First-principles data

Q: What does DFT-r2SCAN give for PbMn7O12 (Im-3)?
A: The net magnetic moment μ is 1.35 μB/atom.

Task: estimate the DFT-r2SCAN result for ScZr5N6 (C2/m).
Answer: net magnetic moment μ 0.00 μB/atom

Task: estimate the DFT-r2SCAN result for PtAg3 (Pm-3m).
Answer: net magnetic moment μ 0.00 μB/atom

Task: estimate the DFT-r2SCAN result for hexagonal Pd2Si.
Answer: net magnetic moment μ 0.00 μB/atom

Task: estimate the DFT-r2SCAN result for Ca3Ir2Ge3 (Cmcm).
Answer: net magnetic moment μ 0.00 μB/atom

Q: What does DFT-r2SCAN give for MnCo3 (Fm-3m)?
A: The net magnetic moment μ is 2.27 μB/atom.
In the lab, Co0.75Mn0.25 (alloy, Fm-3m) shows a saturation moment per atom of 0.5 μB (magnetisation).

Task: estimate the DFT-r2SCAN result for half-Heusler YPdSb.
Answer: net magnetic moment μ 0.00 μB/atom

Q: What does r2SCAN+rVV10 give for Sr2MgP2 (Cmc21)?
A: The net magnetic moment μ is 0.00 μB/atom.